TiSi2-type TiGe2, -1% uniaxial strain along [001] | SCAN | near-Fermi-level density of states (DOS, window half-width ≈ 0.2 eV) 0.329 states/eV per atom | strain energy 1.526 meV/atom | longitudinal stress in uniaxial tension (+) or compression (−) -2.811 GPa
TaHfB2 [Amm2] | optB88-vdW | volume 12.1 Å³/atom
BaSrAsCl [R3m] | PET-OMat-S (machine-learned potential) | frequency of the lowest Γ-point optical mode (negative values denote imaginary frequencies) 69.68 cm⁻¹
AlInBP3 [Cm], -1.2% uniaxial strain along [010] | DFT-PBEsol | maximum first-shell bond length around aluminum 2.372 angstrom | mean strain normal to the load axis 0.224 %
SrSF6 [C2] | DFT-PBEsol (remark: doubtful) | effective mass of electrons 2.70 m_e
karelianite (V2O3), -1% biaxial strain in the (10-10) plane | DFT-HSE06 (remark: doubtful) | volume 10.0 Å³/atom; vs observed: unstrained V2O3 (R-3c): volume = 9.91 Å³/atom (diffraction)
Al9Nb2Ta [Fmmm] | PET-MAD-S 1.6 (machine-learned potential) | bulk modulus B_0 124 GPa
ZnCd2BeTe4 [R3m], +3% biaxial strain in the (0001) plane | PET-OMAD-S (machine-learned potential) | volume 30.7 Å³/atom
MoTaAs2 [Imm2], +2% biaxial strain in the (100) plane, other dimensions held | SCAN+rVV10 | near-Fermi-level density of states (DOS, window half-width ≈ 0.2 eV) 0.352 states/eV per atom | avg. Fermi velocity v_F 4.837 10⁵ m/s | strain energy 16.89 meV/atom | ⟨σ_∥⟩ (tension positive) 8.048 GPa
Sn3FeMn2 [Cmmm] | DFT-HSE06 | computed E_g 0.00 eV
PdK2H6 [Fm-3m] | sX-LDA | computed E_g 3.63 eV
ZnY2GeO6 [R-3] | WC | computed direct gap E_g,dir 3.802 eV
TaTi2Ge2Si4 [C222] | DFT-PBEsol | Debye temperature derived from elastic moduli 591.8 K
AlNbHf2C4 [Pmmm] | DFT-PBEsol | near-Fermi-level density of states (DOS, window half-width ≈ 0.2 eV) 0.138 states/eV per atom | Hill shear modulus 169.4 GPa | aggregate Young's modulus Y (VRH) 412.6 GPa | Poisson's ratio (Hill) 0.218 | longitudinal wave speed c_L in a polycrystal 7.006 km/s | v_t (polycrystal) 4.208 km/s
Sn2Rh [Fm-3m], -2% biaxial strain in the (001) plane | rev-vdW-DF2 (remark: without LO-TO splitting) | maximum zone-center phonon frequency (no LO-TO splitting) 151 cm⁻¹
In2CdSrGe [I4mm] | r²SCAN+SOC | near-Fermi-level density of states (DOS, window half-width ≈ 0.2 eV) 0.291 states/eV per atom
TiRuCu2 [P4/mmm] | MACE-MPA-0 (machine-learned potential) | stiffness matrix element C44 112.1 GPa | Poisson's ratio (Hill) 0.380 | longitudinal wave speed c_L in a polycrystal 5.491 km/s | v_t (polycrystal) 2.414 km/s | Debye temperature derived from elastic moduli 341.8 K
Cd2GeTe4 [I-4], on the lattice of Hg2GeTe4 | DFT-PBEsol | frequency of the lowest Γ-point optical mode (negative values denote imaginary frequencies) 42.16 cm⁻¹
AgAlSnS4 [I-4], -0.8% biaxial strain in the (001) plane | DFT-PBEsol | frequency of the lowest Γ-point optical mode (negative values denote imaginary frequencies) 58.39 cm⁻¹ | ⟨ε_∞⟩ 6.858 | n_avg (long-wavelength limit, mean over directions) 2.619 | optical birefringence (extraordinary minus ordinary) -0.023
InGa2Al2P5 [I-4m2] | DFT-r2SCAN | density 3.600 g/cm3 | average nearest-neighbor distance 2.387 angstrom | a-axis lattice constant 3.920 angstrom | unit-cell parameter c 27.80 angstrom | ⟨d⟩ from the P site to its 4 NNs 2.404 angstrom
YLuO3 [P21/m] | r²SCAN+D3(BJ) (remark: doubtful) | harmonic mean of the directional hole effective masses 1.534 m_e
Sn2CuPd3 [P4/mmm] | DFT-HSE06 | near-Fermi-level density of states (DOS, window half-width ≈ 0.2 eV) 0.353 states/eV per atom
Al3P2Sb [Imm2] | DFT-HSE06 | computed direct gap E_g,dir 1.298 eV
Al4RhMo3 [Cmmm] | PET-OMat-S (machine-learned potential) (remark: without LO-TO splitting) | maximum zone-center phonon frequency (no LO-TO splitting) 369 cm⁻¹